Calculated properties

Formula; Space group; Case; Theory; Volume [Å3/atom]; measured
Cr1 Mn1 O4; Cmmm, No. 65; -; r2SCAN+U; 9.4; Cr1 Mn1 O4 (Cmcm): volume = 12.84 Å³/atom (298 K, diffraction)
Co6 Hf1 Pd8; P-3, No. 147; -; DFT (r2SCAN); 13.7; -
Hf1 O6 Sn2; P2_1/c, No. 14; -; r2SCAN+rVV10; 11.9; -
gamma-In2Se3; -; -; r2SCANh; 29.8; volume = 28.22 Å³/atom (diffraction)
Mg2 O5 Ta2; P-1, No. 2; -; DFT (r2SCAN); 11.2; -
BaMn2P2; I4/mmm; -; DFT (r2SCAN); 21.3; volume = 21.29 Å³/atom (diffraction)
O2 Ti1; P4_2/nmc, No. 137; -; DFT (r2SCAN); 15.2; O2 Ti1 (P42/mnm): volume = 10.40 Å³/atom (diffraction)
As2 Ir2 Sr1; I4/mmm, No. 139; -; DFT (r2SCAN); 20.2; -
O4 Sn1 Te1; C2, No. 5; -; r2SCAN+rVV10; 13.2; -
Fe6 H8 Hf3; I4_1/a, No. 88; -; DFT (PBEsol); 8.4; -
Sc3TiMnP5; R-3m; -; r2SCAN+rVV10; 17.2; -
Al2 Li1 Mo3 O8; R-3m, No. 166; -; r2SCAN+U; 10.8; -
Al4 C6 Si3; P6_3mc, No. 186; nonmagnetic calculation; DFT (r2SCAN); 10.9; -
Ag2 Ca1 O4 V1; P-1, No. 2; -; r2SCAN+U; 14.3; -
La3B2; P-31m; -; DFT (r2SCAN); 26.1; -
Ag1 B1 F5; P4/n, No. 85; -; r2SCAN+rVV10; 12.2; volume = 12.86 Å³/atom (diffraction)
Sn2C; I41/amd; -; DFT (r2SCAN); 21.8; -
Ca1 Co1 In1 Si1 V4; Cmcm, No. 63; -; DFT (r2SCAN); 17.1; -
Ge1 O5 Zn3; P2_1, No. 4; -; DFT (r2SCAN); 12.9; -
Se5 Zr3; P-1, No. 2; -; r2SCAN+rVV10; 24.1; -
Cs1 O3 P1; Cmce, No. 64; -; DFT (r2SCAN); 18.8; -
Be2GeON2; Cc; -; DFT (r2SCAN); 8.5; -
Co1 N5 Ti2 Y2; C2/m, No. 12; -; DFT (r2SCAN); 11.1; -
PtCdIn2; Cmcm; -; DFT (r2SCAN); 23.6; -